Computed values

formula & symmetry & system & theory & remark & highest-frequency Γ mode without LO–TO splitting [cm^-1] & experiment \\
\hline
LaSc3O6 & R3 & - & DFT (r2SCAN) & without LO-TO splitting & 667 & - \\
PtBaTe & P6$_3$/mmc & - & DFT-PBEsol & without LO-TO splitting & 145 & - \\
L12 MnNi3 & Pm-3m & +1.6% biaxial strain in the (001) plane & DFT-PBEsol & without LO-TO splitting & 297 & - \\
TiAu4 & I4/m & +2.4% biaxial strain in the (110) plane, other dimensions held & EAM (force field) & without LO-TO splitting & 169 & - \\
LaCuGa2Al4 & P4/mmm & - & hybrid DFT (HSE06) & without LO-TO splitting & 370 & - \\
GaInCu$_2$S$_4$ & I$\bar{4}$2m & - & DFT-PBEsol & without LO-TO splitting & 357 & - \\
β-WP$_2$ & - & ε$_{biax}$ = +2% in the (100) plane & DFT (r2SCAN) & without LO-TO splitting & 514 & unstrained WP2 (Cmc21): highest zone-centre phonon 550 cm⁻¹ (single crystal, Raman scattering) \\
NiCr$_2$ & Fd$\bar{3}$m & - & DFT-PBEsol & without LO-TO splitting & 348 & - \\